cubic AuPd in Fd-3m by vdW-DF-C09 (remark: doubtful: the k-mesh, or the interpolation on it, may be too coarse) => DOS near EF (about ±0.4 eV) 0.819 states/eV per atom
MnAu5Al in P4/mmm by HSE12 => DOS near EF (about ±0.4 eV) 0.240 states/eV per atom, largest atomic spin magnetic moment 4.698 Bohr magnetons
monoclinic Ni7CoSi2Ge2 in Pm, +1% biaxial strain in the (010) plane by r²SCAN => DOS near EF (about ±0.4 eV) 0.429 states/eV per atom, energy difference ΔE with respect to the unstrained lattice 1.580 meV per atom, mean in-plane normal stress in the tension-positive convention 2.298 GPa
ScFe6Ge4 in R-3m, spins 120° order by r²SCAN => DOS near EF (about ±0.4 eV) 0.829 states/eV per atom, largest atomic spin magnetic moment 2.418 Bohr magnetons
tetragonal Ag3CuTi4Zr4 in I4mm by GGA-PBEsol => DOS near EF (about ±0.4 eV) 0.919 states/eV per atom
orthorhombic Au3TeF8 in C222 by GGA-PBEsol => DOS near EF (about ±0.4 eV) 0.510 states/eV per atom
Pd3In7 in Im-3m, +2.4% uniaxial strain along [001] by TM (remark: doubtful) => DOS near EF (about ±0.4 eV) 0.298 states/eV per atom
trigonal Ga2InSb3As6 in P3m1 by r²SCAN => DOS near EF (about ±0.4 eV) 0.303 states/eV per atom
trigonal CuAu2Sc3 in P-3m1 by BLYP => DOS near EF (about ±0.4 eV) 0.892 states/eV per atom
orthorhombic Pd2Mg in Pnma by r²SCAN => DOS near EF (about ±0.4 eV) 0.316 states/eV per atom
trigonal Ga2SbP3 in P3m1 by GGA-PBEsol => DOS near EF (about ±0.4 eV) 0.252 states/eV per atom
CoPt2Ni3GeSi5 in Pmm2 by rMS-RPBEl => DOS near EF (about ±0.4 eV) 0.269 states/eV per atom
tetragonal NiFeCaSi2 in I-4m2 by GGA-PBEsol => DOS near EF (about ±0.4 eV) 0.584 states/eV per atom
SnPbGe3Si in Cm, Cm order with 71% unlike pairs by WC => DOS near EF (about ±0.4 eV) 0.086 states/eV per atom
trigonal Nb3HfSi2C6 in P3m1 by rSCAN => DOS near EF (about ±0.4 eV) 0.369 states/eV per atom
orthorhombic Sn3InNb2 in Fdd2 by rMS-RPBEl => DOS near EF (about ±0.4 eV) 0.503 states/eV per atom
triclinic C4N5S3 in P-1, -1% biaxial strain in the (100) plane by LDA => DOS near EF (about ±0.4 eV) 0.188 states/eV per atom
CaLaGdCu6 in P6/mmm by r²SCAN => DOS near EF (about ±0.4 eV) 0.578 states/eV per atom, spin polarization P close to the Fermi level 5.20 %, largest atomic spin magnetic moment 7.242 Bohr magnetons
BaMn2PSb in I4mm, spins ferromagnetic by WC => DOS near EF (about ±0.4 eV) 0.708 states/eV per atom, spin polarization P close to the Fermi level -22.25 %, largest atomic spin magnetic moment 1.750 Bohr magnetons
tetragonal SnFe2Mn in P4/mmm, on the lattice of MnFe2Al by GGA-PBEsol => DOS near EF (about ±0.4 eV) 0.967 states/eV per atom, spin polarization P close to the Fermi level 25.20 %, largest atomic spin magnetic moment 2.553 Bohr magnetons
trigonal Cu2SnIn in P-3m1, P-3m1 order with 50% unlike pairs by HSE => DOS near EF (about ±0.4 eV) 0.288 states/eV per atom
HfSn2WSe8 in P3m1 by r2SCAN+rVV10 => DOS near EF (about ±0.4 eV) 0.202 states/eV per atom
Ti2Pt3S3Se7 in P3m1 by MS-PBEl => DOS near EF (about ±0.4 eV) 0.213 states/eV per atom
tetragonal Cu2USi2 in I4/mmm by AM05+SOC => DOS near EF (about ±0.4 eV) 1.258 states/eV per atom, largest atomic spin magnetic moment 1.634 Bohr magnetons, largest single-atom μ_orb (magnitude) 2.373 Bohr magnetons; vs experimental value: ordered moment 2 μB (for U, neutron powder diffraction)
rhombohedral Co6Ta7 in R-3m by TM => DOS near EF (about ±0.4 eV) 1.022 states/eV per atom
monoclinic VW3O8 in Pm, on the lattice of Ti3VO8 by MS1 => DOS near EF (about ±0.4 eV) 0.433 states/eV per atom, spin polarization P close to the Fermi level 4.21 %, largest atomic spin magnetic moment 1.689 Bohr magnetons
monoclinic Ge6Si5C3 in Cm, at 2 GPa by GFN1-xTB (tight binding) => DOS near EF (about ±0.4 eV) 0.088 states/eV per atom
CrPd4Au3 in I4/mmm, spins alternating (001) planes by r²SCAN => DOS near EF (about ±0.4 eV) 0.721 states/eV per atom, largest atomic spin magnetic moment 3.488 Bohr magnetons
tetragonal Ir2Si3 in P-4c2 by r²SCAN => DOS near EF (about ±0.4 eV) 0.454 states/eV per atom
rhombohedral In3MgCa3Sr in R-3m, R-3m order with 50% unlike pairs by WC => DOS near EF (about ±0.4 eV) 0.533 states/eV per atom
PdCo2PtGe2 in Amm2, at 3 GPa by HSE => DOS near EF (about ±0.4 eV) 0.271 states/eV per atom, largest atomic spin magnetic moment 1.774 Bohr magnetons
Ti2RuNi2Si5 in P4/mmm by r2SCAN+rVV10 => DOS near EF (about ±0.4 eV) 0.451 states/eV per atom